Computed values

We ran r2SCAN meta-GGA on CaMgSn2P4O16 (space group C2/m, monoclinic) and found that its average distance from Ca to its 6 nearest neighbors is 2.334 Å and its average distance from Mg to its 6 nearest neighbors is 2.219 Å.
When a two-dimensional (2D) nanosheet of HfSn2S4Se2 (space group C2/m, monoclinic) (3-layer stack) is calculated with BEEF-vdW, the effective mass of electrons is 0.69 m0.
We ran HSE06 hybrid DFT on Nb on the W site in Co2WSi3 (space group P-4m2, tetragonal) (1 of 4 replaced) and found that its calculated largest energy gap near the Fermi level is 0.581 eV and its calculated HOMO-LUMO energy gap ΔE_HL is 0.000 eV.
When MgVN2(10-10) (space group R-3m, rhombohedral) (d_slab = 5.8 Å) is calculated with r²SCAN+D3(BJ)-ATM, the net magnetic moment μ is 0.25 μB per atom.
When K on the Rb site in RbH3O2 (space group Cmc21, orthorhombic) (1 of 6 replaced) is calculated with SOGGA (remark: doubtful: it includes the strain energy of another functional's geometry), the ΔE_sub is -0.02 eV.
We ran mBJ on a neutral native Na interstitial in Na3InCl6 (space group R-3, rhombohedral) (30 atoms/cell) and found that its total spin moment per cell is 1 μ_B and its max. atomic spin moment m_s is 0.569 μ_B.
When the (10-10) surface of Sc4PtCu2Ga (space group R-3m) (6.6 Å film) is calculated with r2SCAN meta-GGA, the workfunction is 3.42 eV.
We ran MACE-MPA-0 (machine-learned potential) on Li3MgW2Pd18 (space group I4mm, tetragonal) and found that its aggregate shear-wave velocity V_S is 2.344 km s⁻¹ and its elastic Debye temperature θ_D is 314.8 K.
We ran r²SCAN+rVV10+SOC on Se on the Br site in Cs2PbGeBr6 (space group Fm-3m, cubic) (with 16.7% selenium) and found that its calculated largest energy gap near the Fermi level is 0.328 eV and its calculated HOMO-LUMO energy gap ΔE_HL is 0.000 eV.
When a neutral C-site vacancy (next to 6 W) in TaWC (space group P-3m1, trigonal) (48 atoms/cell) is calculated with r2SCAN meta-GGA, the near-Fermi-level density of states (DOS, window half-width ≈ 0.4 eV) is 0.334 states/eV per atom.
When TiPdGe (space group P63mc, hexagonal) is calculated with r2SCAN meta-GGA, the volume per atom is 16.0 Å3/atom. In the lab, TiPdGe (P-62m) shows a volume of 15.52 Å³/atom (293 K, diffraction).
When a neutral native Ir interstitial in Ir2Cu3Al5 (space group C2/m, monoclinic) (pure-element reservoirs, 30-atom supercell) is calculated with DFT (PBEsol), the E_form is -0.57 eV.